Computed values

| Formula | Space group | Case | Method | Remark | Result | measured |
|---|---|---|---|---|---|---|
| PbSi2CGe2 | Cm | on the lattice of SnSi2CGe2 | DFT-PBE | doubtful | density of states within about 0.2 eV of the Fermi energy 0.282 states/eV per atom | - |
| rhombohedral Mn₃FeSi₄ | No. 146 | +2% uniaxial strain along [0001], other dimensions held | DFT-PBE | - | mean nearest-neighbour distance 2.288 angstrom; shortest Fe–neighbor distance in the first coordination shell 2.295 angstrom; maximum distance from Fe to its first-shell neighbors 2.780 angstrom | - |
| trigonal HfSSe | No. 156 | -1% uniaxial strain along [11-20] | DFT-HSE06 | doubtful: the step to a band edge, which was taken from another method's bands, may not hold here | theoretical band gap E_g 1.11 eV | - |
| orthorhombic Cd₃ZnTe₂Se₂ | No. 35 | +0.5% biaxial strain in the (010) plane | DFT-PBE | - | electron band mass 0.05 mₑ | - |
| orthorhombic PbZrO₃ | No. 38 | +2% uniaxial strain along [010] | DFT-PBE | - | theoretical band gap E_g 2.67 eV | - |
| orthorhombic In₂GaAs₃ | No. 44 | -1% biaxial strain in the (001) plane | SevenNet-l3i5 (machine-learned potential) | - | average volume per atom 27.4 Å³/atom | - |
| tetragonal CuGe₂Zn₃O₆ | No. 99 | at 1.5 GPa | rev-vdW-DF2 | - | volumetric strain -2.615 % | - |
| Si₂AsP | - | nanosheet | HSE06@PBE | doubtful | E_vac − E_VBM 6.01 eV | - |
| SnI2 | - | sheet | DFT-PBE | without LO-TO splitting | highest phonon wavenumber at q = 0 (without LO–TO splitting) 140 cm⁻¹ | - |
| orthorhombic TaNbCN | No. 25 | +1% uniaxial strain along [010] | DFT-r2SCAN | - | density of states within about 0.2 eV of the Fermi energy 0.528 states/eV per atom; avg. Fermi velocity v_F 3.737 10⁵ m/s; strain-induced change in total energy 1.685 meV atom⁻¹; applied uniaxial stress (σ > 0 for tension) 4.829 GPa | - |
| rhombohedral Fe₄Co₃ | No. 146 | at 5 GPa | DFT-PBE | - | magnetic moment per atom 2.12 Bohr magnetons per atom | - |
| zinc blende CdTe | - | +0.8% uniaxial strain along [001] | PW91 | - | strain-induced change in total energy 0.172 meV atom⁻¹; applied uniaxial stress (σ > 0 for tension) 0.188 GPa | - |
| Sn3V2S2Se8 | P3m1 | - | DFT (LDA) | - | magnetic moment per atom 0.15 Bohr magnetons per atom | - |
| Ag2NiAl | P3m1 | at 2.5 GPa | rev-vdW-DF2 | - | density of states within about 0.2 eV of the Fermi energy 0.487 states/eV per atom | - |
| InAuS3 | Cc | -1.5% biaxial strain in the (001) plane | DFT-PBEsol | - | average volume per atom 22.6 Å³/atom | - |
| trigonal AlGa₃N₄ | No. 156 | - | GW (G0W0@PBE) | - | theoretical band gap E_g 3.60 eV | AlGa3N4 (alloy, P63mc): band gap 3.95 eV (film, 106 nm, 300 K, spectroscopic ellipsometry) |
| KNa2LiO2 | I4mm | - | MACE-MPA-0 (machine-learned potential) | without LO-TO splitting | highest phonon wavenumber at q = 0 (without LO–TO splitting) 839 cm⁻¹ | - |
| cubic LiPtGa₂ | No. 225 | - | vdW-DF2 | - | lowest ω_opt(Γ) (< 0 if imaginary) 104.8 cm⁻¹ | - |
| rock-salt NaBr | Fm-3m | at 6 GPa | RPBE | - | average volume per atom 23.7 Å³/atom | NaBr (Fm-3m) at ambient pressure: volume 26.64 Å³/atom (diffraction) |
| trigonal InGaAl₂Sb₄ | No. 156 | - | PET-MAD-S 1.6 (machine-learned potential) | - | VRH shear modulus G 25.83 GPa; modulus of elasticity (Hill average) 65.80 GPa; elastic stiffness c11 87.10 GPa; elastic stiffness c12 33.40 GPa; elastic stiffness c13 23.51 GPa; elastic stiffness c33 101.0 GPa | - |
| monoclinic MgCdCu₂O₄ | No. 6 | +2.4% shear strain between [010] and [100] | DFT-r2SCAN | - | magnetic moment per atom 0.25 Bohr magnetons per atom | - |
| Sr2FeNbO6 | P4/mmm | - | DFT-PBEsol | doubtful | average volume per atom 12.2 Å³/atom | - |
| monoclinic PtCuAl₅ | No. 8 | - | SevenNet-l3i5 (machine-learned potential) | without LO-TO splitting | highest phonon wavenumber at q = 0 (without LO–TO splitting) 362 cm⁻¹ | - |
| MgPbN2 | R-3m | - | WC | - | E_form -0.03 eV/atom | - |
| orthorhombic Na₂WO₄ | No. 63 | - | DFT-r2SCAN | - | electron band mass 0.67 mₑ | - |
| tetragonal LaTiO₂Se | No. 123 | - | DFT-r2SCAN | - | density of states within about 0.2 eV of the Fermi energy 0.385 states/eV per atom | - |
| rhombohedral K₂CaC₂O₆ | No. 166 | +4.5% uniaxial strain along [1-100], other dimensions held | DFT-PBEsol | - | static ε_r 8.7 | - |
| IrV3O6 | R3m | +1.5% biaxial strain in the (0001) plane | DFT-PBE | - | average volume per atom 20.9 Å³/atom | - |
| tetragonal CdI₂ | No. 137 | - | rVV10 | - | hole effective mass (harmonic mean over directions) 0.597 mₑ; VRH shear modulus G 6.09 GPa; modulus of elasticity (Hill average) 16.29 GPa; elastic stiffness c11 32.17 GPa; elastic stiffness c12 6.74 GPa | CdI2 (CdI2 type, P-3m1): shear modulus 8.51 GPa (298 K, Hill average of single-crystal elastic constants, Brillouin scattering) |
| MnRuPt3Ni3 | P4mm | +1% biaxial strain in the (001) plane | DFT-PBE | - | average volume per atom 13.6 Å³/atom | - |
| orthorhombic WMo₃S₆Se₂ | No. 25 | +3.6% shear strain between [100] and [001] | r²SCAN+D3(BJ) | - | mean nearest-neighbour distance 2.410 angstrom; shortest Mo–neighbor distance in the first coordination shell 2.387 angstrom; maximum distance from Mo to its first-shell neighbors 2.527 angstrom | - |
| trigonal Al₃Ga₃N₄As₂ | No. 156 | +1.6% biaxial strain in the (0001) plane | DFT-PBEsol | - | lattice parameter along the a axis 3.441 angstrom; lattice constant c 16.96 angstrom; density ρ 4.735 g/cc; mean nearest-neighbour distance 2.002 angstrom; shortest As–neighbor distance in the first coordination shell 2.324 angstrom; maximum distance from As to its first-shell neighbors 2.476 angstrom | - |